Simulation summary

RhTe6Br3 (R-3c) was studied in PBE, where its magnetic moment equals 0.0 μB/atom. Ca(O2)2 (Cmmm) was studied in r2SCAN, where its magnetic moment equals 0.0 μB/atom. Within r²SCAN+U, double perovskite Ba2MnReO6 is found to have a magnetic moment of 0.4 μB/atom. Experimentally, it has a saturation moment per atom of 0.391 μB. KNaMo6Se6 (P-6) was studied in r2SCAN, where its magnetic moment equals 0.0 μB/atom.